DFT results

CuAl2-type Ta2Ni was studied in BLYP, where its V/N equals 16.2 A^3/atom. In the lab, Ta2Ni (I4/mcm) shows a volume of 15.55 Å³/atom (diffraction).

Ca2Ir2In (P4/mbm) was studied in PET-OMAD-S (machine-learned potential), where its V/N equals 21.4 A^3/atom.